DFT results

Task: estimate the DFT-PBEsol result for cubic CdLi₂Ge [Fm-3m].
Answer: V/N 16 A^3/atom

Q: What does DFT-PBEsol give for hexagonal Zn₂SeS [P6₃mc] (P3m1 order with 50% unlike pairs)?
A: The V/N is 21 A^3/atom.

Q: What does DFT-PBEsol give for tetragonal Al₂FeLa₃O₉ [P4/mmm]?
A: The heat of formation is -3.1 eV atom⁻¹.

Task: estimate the DFT (LDA) result for an ultrathin sheet of CrAsSe₄ (+1.5% biaxial strain in its plane).
Answer: magnetic moment 0.3 Bohr magnetons per atom

Q: What does Tersoff (force field) give for zinc-blende GaN [F-43m] (-1.2% biaxial strain in the (110) plane)?
A: The strain energy per atom is 4.048 meV per atom and the mean in-plane normal stress in the tension-positive convention is -4.800 GPa.

Q: What does PBE+D3(BJ) give for InTe [P63/mmc] (+1.5% uniaxial strain along [11-20])?
A: The V/N is 36 A^3/atom.
In experiments on unstrained InTe (Fm-3m), the volume is 29.22 Å³/atom (diffraction).

Task: estimate the rSCAN result for rutile-type CaBr₂ (+2% uniaxial strain along [110]).
Answer: computed E_gap 5.0 eV

Q: What does DFT-PBEsol give for CaZrCd4Sb4 [P2/m] (-0.5% biaxial strain in the (001) plane)?
A: The largest Cd–ligand distance in the first coordination shell is 3.156 angstrom and the out-of-plane strain normal to (001) is 0.582 %.

Task: estimate the DFT-PBEsol result for an ultrathin sheet of SnO (-1.5% uniaxial strain along a shortest lattice vector) (remark: doubtful).
Answer: hole eff. mass (directional harmonic avg.) 3.933 m_0

Task: estimate the DFT-PBEsol result for orthorhombic Co₇Ir [Fmmm].
Answer: electronic density of states near the Fermi level (within about 0.2 eV) 1.419 states/eV per atom, degree of spin polarisation around EF -36.86 % and largest local spin magnetic moment μ_spin 1.685 μ_B

Task: estimate the DFT-r2SCAN result for hexagonal Ga₂Pt₃La [P6/mmm] (+3% biaxial strain in the (0001) plane).
Answer: unit cell dimension a 5.805 angstrom, c-axis length 3.909 angstrom, density 12.57 g/cc, average nearest-neighbor distance ⟨dNN⟩ 2.704 angstrom, minimum first-shell coordination distance d_min of Pt 2.574 angstrom and largest Pt–ligand distance in the first coordination shell 2.902 angstrom

Q: What does DFT-PBEsol give for trigonal ZnCaMgO₃ [P3m1] (remark: doubtful)?
A: The hole eff. mass (directional harmonic avg.) is 1.267 m_0.